How well do first-principles methods describe barite-type TlO4Cl?

Formation energy
- calculated, MACE-MPA-0 (machine-learned potential): -0.442 eV/atom
- calculated, r2SCAN+rVV10: -0.377 eV/atom
- calculated, HSE: -0.246 eV/atom
- calculated, r²SCAN: -0.329 eV/atom
- calculated, GGA-PBEsol: -0.357 eV/atom
- lab: -138 kJ/mol, or -0.238 eV/atom (formation enthalpy, orthorhombic, 298 K)

Volume
- calculated, GGA-PBEsol: 16.66 Å³/atom
- calculated, HSE: 18.05 Å³/atom
- calculated, MACE-MPA-0 (machine-learned potential): 18.49 Å³/atom
- calculated, r2SCAN+rVV10: 15.91 Å³/atom
- calculated, r²SCAN: 16.68 Å³/atom
- lab: 17.02 Å³/atom (diffraction)

Density
- calculated, HSE: 4.659 g/cm³
- lab: 4.8 g/cm³ (orthorhombic)
- lab: 4.89 g/cm³ (orthorhombic)